We ran r2SCAN on Ag₂Au₂Zn₇ in C2/m and found that its V_zz(Au) is 8.33 ×10²¹ V/m², its gold electric field gradient (EFG) asymmetry parameter is 0.13, its abs(C_Q) for Au is 110 MHz and its highest-frequency Au NQR line is 55.3 MHz.
We ran r2SCAN on KPt₄Ge₄ in I422 and found that its V_zz(Pt) is 26.7 ×10²¹ V/m² and its platinum electric field gradient (EFG) asymmetry parameter is 0.22.
When BiOI on In2Se3-oct is calculated with r2SCAN+rVV10 with HSE06 band edges, the conduction band step from In₂Se₃-oct to BiOI is 0.511 eV.
We ran r2SCAN+U on LaMnO₃ in C2/c and found that its log-log slope of magnetic moment versus volume is 0.25 and its bulk modulus (K) is 170 GPa. Experiment gives LaMnO3 (orthorhombic perovskite, Pnma) a bulk modulus of 100 GPa (300 K, synchrotron powder XRD in diamond anvil cell).
We ran r2SCAN+rVV10 on monolayer MoSe2 on Cu(110) and found that its VL shift on addition of the two-dimensional layer is -0.093 eV.
We ran r2SCAN on K₂Ir(IO₃)₆ in R3̄ and found that its V_zz(Ir) is 35.0 ×10²¹ V/m² and its iridium electric field gradient (EFG) asymmetry parameter is 0.00.
When YFe2GaC in Cmcm is calculated with r2SCAN + spin-orbit coupling, the magnetic anisotropy energy density is 0.50 MJ/m³ and the magneto-crystalline anisotropy energy E_MCA is 0.11 meV per magnetic atom.
We ran r2SCAN on Ca2CoIr3 in R-3m and found that its V_zz(Ir) is -20.4 ×10²¹ V/m², its iridium electric field gradient (EFG) asymmetry parameter is 0.52, its abs(C_Q) for Ir is 402 MHz and its highest-frequency Ir NQR line is 210 MHz.
When the H interstitial in RuGa₃ in P4₂/mnm is calculated with HSE06, the E(+/-) - E_VBM is 0.66 eV and the E_CBM - E(+/-) is 0.14 eV.
When Ti₄MnPd₃ in P4/mmm is calculated with r2SCAN + spin-orbit coupling, the magnetic anisotropy energy density is -0.083 MJ/m³ and the magneto-crystalline anisotropy energy E_MCA is -0.031 meV per magnetic atom.
We ran r2SCAN+rVV10 on YInBr₆ in C2 and found that its single-axis rms displacement u_rms (Y, 0 K) is 0.047 Å, its single-axis rms displacement u_rms (In, 0 K) is 0.044 Å and its single-axis rms displacement u_rms (Br, 0 K) is 0.054 Å.
We ran r2SCAN on the 193Ir Mössbauer spectrum of K₂Pr₂IrO₇ in R3̄c and found that its quadrupole splitting ΔE_Q of Ir is 0.84 mm/s, its V_zz(Ir) is 5.42 ×10²¹ V/m² and its iridium electric field gradient (EFG) asymmetry parameter is 0.03.
When CeFe₂H₆ in P6/mmm is calculated with r2SCAN, the resistivity × MFP, worst axis is 480 ×10⁻¹⁶ Ω m².
We ran r2SCAN+rVV10 with independent particles and G0W0's gap on gamma-AgI (geometry from r2SCAN plus rVV10 nonlocal correlation) and found that its high-frequency dielectric constant is 4.33. When it is measured, the electronic permittivity is 4.9 (zincblende).
When La₈RuRhPt₂ in P2/m is calculated with r2SCAN, the V_zz(Pt) is -34.1 ×10²¹ V/m² and the platinum electric field gradient (EFG) asymmetry parameter is 0.65.
We ran r2SCAN on SrAgF₆ in R3̄m and found that its Curie temperature (Tc) is 140 K, its magnetic ordering temperature in the mean-field approximation is 235 K and its Weiss temperature θ_W is 235 K.